DFT results

Formula	Space group	Case	Functional	Remark	Volume [Å³ per atom]	lab value
CoFe2	Fmmm, no. 69	+1.5% biaxial strain in the (010) plane	DFT-PBEsol	-	11.2	-
AlAsINa	Fmmm, no. 69	+0.5% biaxial strain in the (010) plane	DFT-PBE	-	28.3	-
InMnO4Sr	I4mm, no. 107	-	DFT (r2SCAN)	not the ground state	12.5	-
CdSSeZn	P3m1, no. 156	at 2 GPa	DFT-PBE	-	24.0	-
ordered Mg0.625Hg0.375	P63/mcm, no. 193	-	PET-MAD-S 1.6 (machine-learned potential)	-	21.4	volume 21.90 Å³/atom (diffraction)
ordered CdS0.5Se0.5	P-4m2, no. 115	-2% uniaxial strain along [100]	PBEsol+D3	-	25.9	-
Bi2O8OsTa	I-4, no. 82	-	SevenNet-0 (machine-learned potential)	-	13.8	-
Co2MoP4V	P-6m2, no. 187	-	DFT-PBEsol	-	12.5	-
ordered Sn0.1Ge0.7Si0.2	R3m, no. 160	+0.75% biaxial strain in the (0001) plane	DFT-PBE	-	24.5	-
beta-NiZn	Pm-3m, no. 221	-3.6% uniaxial strain along [001]	DFT-PBEsol	-	11.5	unstrained NiZn (Pm-3m): volume 12.30 Å³/atom (diffraction)
Sn4S5Se3	Cm	-1.6% uniaxial strain along [100]	MACE-MPA-0 (machine-learned potential)	-	25.1	-
scheelite-type CeGeO4	-	-	DFT-PBEsol	-	11.9	-
Fe13Mn3	P4/mmm, no. 123	+0.75% biaxial strain in the (001) plane	DFT-PBEsol	-	10.8	-
alpha′-Ag3In	Pm-3m, no. 221	+1% uniaxial strain along [001]	MACE-MPA-0 (machine-learned potential)	-	19.0	unstrained Ag3In (Pm-3m): volume 17.79 Å³/atom (diffraction)
ordered Sn0.5Ge0.5Se2	P-3m1, no. 164	-	rev-vdW-DF2	-	24.4	-
ordered ReS1.5Se0.5	P-6m2, no. 187	-	PBE+D3(BJ)	-	17.4	-